- cubic Y4BS3 (space group #221): DFT (r2SCAN) volume 20.7 Å³/atom
- orthorhombic ErTl (space group #63): DFT (r2SCAN) volume 27.4 Å³/atom [experimental value: ErTl (Pm-3m): volume 25.41 Å³/atom (diffraction)]
- cubic Ta3Ru4Cu (space group #229): DFT (r2SCAN) volume 14.9 Å³/atom
- La3ZnCl3 (space group Pm-3m): r2SCAN+rVV10 volume 29.7 Å³/atom
- Sc3Sb2Te (space group Immm): r2SCAN+rVV10 volume 25.2 Å³/atom
- SrErAl3SiO3N4 (space group P63mc): r2SCANh volume 12.2 Å³/atom
- ScAu (space group Pm-3m): r2SCAN+rVV10 volume 19.1 Å³/atom [experimental value: volume 19.14 Å³/atom (diffraction)]
- beta-barium orthotitanate: r2SCAN+rVV10 volume 17.5 Å³/atom [experimental value: volume 17.61 Å³/atom (diffraction)]
- rhombohedral Al2S3 (aluminum sulfide) (space group #167): DFT (r2SCAN) volume 17.2 Å³/atom
- tetragonal CuCd2GaTe4 (space group #82): hybrid DFT (HSE06) volume 31.2 Å³/atom
- tetragonal AgIn2SbTe2 (space group #119): DFT (r2SCAN) volume 34.5 Å³/atom
- antifluorite lithium telluride (space group #225): DFT (r2SCAN) volume 23.0 Å³/atom [experimental value: volume 22.93 Å³/atom (diffraction)]